DFT-r2SCAN run on La8RuAu2C in P-1 finished: field gradient Vzz (Ru) = -5.50 ×10²¹ V/m², field gradient's asymmetry (Ru) = 0.25, quadrupole coupling size (Ru) = 61.2 MHz, highest NQR line (Ru) = 18.1 MHz, field gradient Vzz (C) = 0.28 ×10²¹ V/m², field gradient's asymmetry (C) = 0.71
DFT-r2SCAN run on PrRuSi in #129 finished: plasma frequency = 3.62 eV, rms Fermi velocity = 4.02 ×10⁵ m/s, resistivity times mean free path = 16.1 ×10⁻¹⁶ Ω m², lowest plasma frequency = 3.39 eV, highest plasma frequency = 4.03 eV, resistivity times mean free path along best axis = 12.8 ×10⁻¹⁶ Ω m²
DFT-r2SCAN run on Rb2NpF6 in P-31m finished: site moments (Np) = 2.58 μB
DFT-r2SCAN run on Sr2Al2SiO7 in #4 finished: bulk modulus = 106 GPa
DFT-r2SCAN run on TlAgCaF6 in P42nm finished: nearest neighbours (Tl–F) = 2.17 Å, nearest neighbours (Ca–F) = 2.24 Å, nearest neighbours (Ag–F) = 2.37 Å
DFT-r2SCAN run on MnCoPdGa in #216 finished: wavelength (dip in reflectance) = 430 nm, reflectance (dip in reflectance) = 39 %
DFT-r2SCAN run on HfVRh6 in P4/mmm finished: nearest neighbours (Rh–Rh) = 2.63 Å, nearest neighbours (V–Rh) = 2.67 Å, nearest neighbours (Hf–Rh) = 2.73 Å
DFT-HSE06 run on SrO in P63/mmc finished: calculated least direct gap = 4.84 eV, calculated band gap with spin-orbit coupling = 4.69 eV; vs experiment: SrO (Fm-3m): smallest direct gap = 5.79 eV (at X, at an unstated temperature, by optical measurements, on a single crystal), band gap = 5.77 eV
DFT-r2SCAN run on Ba2In2Ge in #12 finished: reflectance (450 nm) = 43 %, reflectance (550 nm) = 45 %, reflectance (633 nm) = 44 %, reflectance (650 nm) = 45 %
r²SCAN+U run on Ce2Br5F2 in #65 finished: electrons per atom (filled shells, Ce 5d) = 1.4, band centre from the Fermi level (filled shells, Ce 5d) = -2.89 eV, electrons per atom (filled shells, Ce 4f) = 1.0, band centre from the Fermi level (filled shells, Ce 4f) = -0.64 eV, electrons per atom (filled shells, Br 4p) = 5.3, band centre from the Fermi level (filled shells, Br 4p) = -1.55 eV
DFT-r2SCAN run on CaY2Cu2AgIn3 in Amm2 (remark: metallic, and in good metals electrons carry most of the heat) finished: bulk over shear modulus = 1.95, longitudinal sound speed = 4.24 km/s, transverse sound speed = 2.34 km/s, mean sound speed = 2.61 km/s, Debye temperature = 277 K, minimum lattice thermal conductivity = 0.63 W/(m K)
r²SCAN+rVV10 run on LiAg2IBr6 in #1 finished: electron density of states mass = 5.8 m_e, effective density of conduction states at 300 K = 3.5e+20 per cm³, distance to the next conduction band = 0.38 eV, hole mass = 1.3 m_e, hole density of states mass = 2.8 m_e, effective density of valence states at 300 K = 1.1e+20 per cm³
DFT-r2SCAN run on InS (indium monosulfide) in #58 finished: mean Bader basin volume (In) = 22.0 Å³, mean Bader basin volume (S) = 27.7 Å³
r²SCAN+rVV10 run on YIn2AlSe6 in C2/c finished: electrons per atom (filled shells, Y 4d) = 1.6, electrons per atom (filled shells, In 5s) = 1.0, band centre from the valence band top (filled shells, In 5s) = -5.85 eV, electrons per atom (filled shells, In 5p) = 1.5, electrons per atom (filled shells, Al 3p) = 1.7, electrons per atom (filled shells, Se 4p) = 4.6
DFT-r2SCAN run on Pa2O4F in R-3m finished: reflectance (450 nm) = 14 %, reflectance (550 nm) = 12 %, reflectance (633 nm) = 10 %, reflectance (650 nm) = 10 %
DFT-r2SCAN run on TlCeO(PO4) in #15 finished: nearest neighbours (P–O) = 1.54 Å, nearest neighbours (Ce–O) = 2.10 Å, nearest neighbours (Tl–O) = 2.61 Å